Simulation summary

Q: What does r2SCAN+rVV10 give for ordered Cs0.5Li0.5Cl (space group I-4m2)?
A: The ΔE_f is -2.20 eV atom⁻¹.

Task: estimate the HSE06 hybrid DFT result for Cu2SO4 (space group Fddd).
Answer: computed minimum direct band gap 3.13 eV

Task: estimate the DFT (PBE) result for K3B6O10Br (space group R3m).
Answer: D_calc 2.57 g/cm^3 and cohesive energy (E_coh) 5.99 eV atom⁻¹

Q: What does r2SCAN meta-GGA give for Li3AsSe4 (space group Pmn21)?
A: The net magnetization is 0.00 μB/atom.

Q: What does HSE06 hybrid DFT give for AgMn2FeSe4 (space group I-42m)?
A: The computed minimum direct band gap is 2.02 eV.

Task: estimate the r2SCAN+U+rVV10 result for Fe3O2Br5 (space group Cm).
Answer: ΔE_f -0.84 eV atom⁻¹

Q: What does r2SCAN meta-GGA give for ordered Zr0.5Ti1.5Mo (space group Cmmm)?
A: The maximum local moment m_max is 0.58 μB, the saturation magnetisation μ_0M_s is 0.22 T, the spin polarization ratio at the Fermi energy (absolute value) is 20 % and the E(lowest non-FM order) − E(FM) is 7 meV per magnetic atom.

Q: What does vdW-DF-cx give for SmSCl (space group Pmmn)?
A: The ΔE_f is -2.26 eV atom⁻¹.

Task: estimate the r2SCAN meta-GGA result for CeMn2Si2 (space group I4/mmm).
Answer: ΔE_f -0.61 eV atom⁻¹

Task: estimate the r2SCAN meta-GGA result for RbLiZrF6 (space group P4/nmm).
Answer: ΔE_f -3.66 eV atom⁻¹

Task: estimate the r2SCAN meta-GGA result for ZrOSe (space group P4/nmm).
Answer: volume 15.0 A^3/atom

Q: What does r2SCAN meta-GGA give for La2TiS5 (space group Pba2)?
A: The ε_elec from r2SCAN is 8.99.

Task: estimate the r2SCAN meta-GGA result for NaO2 (space group Pnnm).
Answer: bulk modulus B_0 36 GPa

Q: What does r2SCAN meta-GGA give for LaClF2 (space group Cmcm)?
A: The ΔE_f is -3.93 eV atom⁻¹.

Task: estimate the r2SCAN+rVV10 result for Tl2Ag3InTe4 (space group P42/mcm).
Answer: ΔE_f -0.25 eV atom⁻¹

Q: What does DFT (PBE) give for CaLa2S4 (space group I-42d)?
A: The bulk modulus B_0 is 63 GPa.

Task: estimate the DFT (PBE) result for MgNi2Sn (space group Fm-3m).
Answer: volume 14.8 A^3/atom
In the lab, MgNi2Sn (Fm-3m) shows a volume of 14.17 Å³/atom (diffraction).

Q: What does PBE0 give for MnPd2F6 (space group P-31m)?
A: The volume is 13.5 A^3/atom.

Q: What does r2SCAN meta-GGA give for LiB3O5 (space group C2221)?
A: The D_calc is 3.15 g/cm^3, the decomposition energy ΔE_d (compound minus competing phases) is 217 meV/atom and the cohesive energy (E_coh) is 6.19 eV atom⁻¹.
In experiments on LiB3O5 (Pna21), the density is 2.474 g/cm³ (single crystal).

Task: estimate the r2SCAN meta-GGA result for YCo2S (space group P4mm) (spin polarization neglected).
Answer: volume 15.2 A^3/atom

Task: estimate the r2SCAN meta-GGA result for double perovskite Ca2MnReO6 (space group P21/c).
Answer: computed electronic band gap 0.28 eV

Task: estimate the r2SCAN meta-GGA result for Li6Zn5O8 (space group F222).
Answer: volume 10.2 A^3/atom

Task: estimate the r2SCAN meta-GGA result for GdYTi3N5 (space group R3m) (remark: the magnetic order is undecided).
Answer: net magnetization 0.00 μB/atom

Task: estimate the HSE06 hybrid DFT result for Ba9Hf7O21(OH)4 (space group P1).
Answer: computed electronic band gap 4.93 eV